We ran r2SCAN+D3(BJ) on trigonal Hf1 S5 Se1 Sn2 [P3m1, #156] and found that its E<sub>form</sub> is -1.00 eV per atom. When tetragonal Cu2 Ru3 W1 [P4/mmm, #123] is calculated with PBEsol, the E<sub>form</sub> is 0.30 eV per atom. When rhombohedral Au1 Ca2 Zn3 [R-3m, #166] is calculated with PET-MAD-S 1.6 (machine-learned potential), the E<sub>form</sub> is -0.43 eV per atom. When rhombohedral Al5 As2 N2 Sb1 [R3m, #160] is calculated with r²SCAN, the E<sub>form</sub> is -0.41 eV per atom. We ran r²SCAN on tetragonal Hg2 Si1 Te4 [I-42m, #121] and found that its E<sub>form</sub> is -0.16 eV per atom. When orthorhombic Cr1 V3 W2 [Amm2, #38] is calculated with WC (remark: doubtful: it includes the strain energy of another functional's geometry), the E<sub>form</sub> is -0.06 eV per atom. When orthorhombic O4 Ta1 Y1 [Cmc2<sub>1</sub>, #36] is calculated with r²SCAN, the E<sub>form</sub> is -3.48 eV per atom. Experiment gives O4 Ta1 Y1 (M' monoclinic, P2/c) a formation enthalpy of -2067 kJ/mol (powder, 298 K, oxide melt solution calorimetry with literature oxide enthalpies). When tetragonal Cd2 Cu1 In1 S4 [I-42m, #121] is calculated with vdW-DF, the E<sub>form</sub> is -0.71 eV per atom.